Simulation summary

compound & space group & theory & remark & top zone-centre optical mode [cm⁻¹] & experimental value \\
\hline
NiRhTeO$_6$ & P4$_2$nm & PBEsol+U & without LO-TO splitting & 729 & - \\
Ca$_2$InMoO$_6$ & P2$_1$/c & r²SCAN+U & without LO-TO splitting & 764 & - \\
Ho$_6$Zn$_{23}$ & Fm$\bar{3}$m & r²SCAN & without LO-TO splitting & 234 & - \\
ScAs$_3$O$_9$ & Cc & r²SCAN & without LO-TO splitting & 1025 & - \\
ordered W$_{0.25}$Mo$_{0.75}$Te$_{0.5}$S$_{1.5}$ & P$\bar{6}$m2 & r²SCAN+rVV10 & without LO-TO splitting & 457 & - \\
YCu$_2$ScO$_4$ & P$\bar{3}$m1 & r²SCAN & without LO-TO splitting & 737 & - \\
BaVF$_5$ & C2/c & r²SCAN+U & without LO-TO splitting & 568 & - \\
Tb$_2$Co(SO$_4$)$_2$(TeO$_3$)$_2$ & P$\bar{1}$ & r²SCAN+U & without LO-TO splitting & 1162 & - \\
NH$_4$CsF$_2$ & Pnma & r²SCAN & without LO-TO splitting & 3253 & - \\
SrCo$_3$(CO$_3$)$_4$ & R3 & r²SCAN+U & without LO-TO splitting & 1509 & - \\
LaVO$_3$ & P2$_1$/c & r²SCAN+U & without LO-TO splitting & 676 & - \\
TiSb$_3$S$_8$ & R$\bar{3}$m & r²SCAN+rVV10 & without LO-TO splitting & 340 & - \\
Sc$_3$AsTe$_3$ & P6$_3$/m & r²SCAN+rVV10 & without LO-TO splitting & 282 & - \\
BiB$_4$O$_6$(OH)$_3$ & P$\bar{1}$ & r²SCAN+rVV10 & without LO-TO splitting & 3464 & - \\
BiAuO2 & P21/m & r²SCAN+rVV10 & without LO-TO splitting & 617 & - \\
hexagonal K2SiF6 & P63mc & r²SCAN & without LO-TO splitting & 796 & K2SiF6 (cubic, Fm-3m): highest zone-centre phonon 722 cm⁻¹ (powder, infrared and INS) \\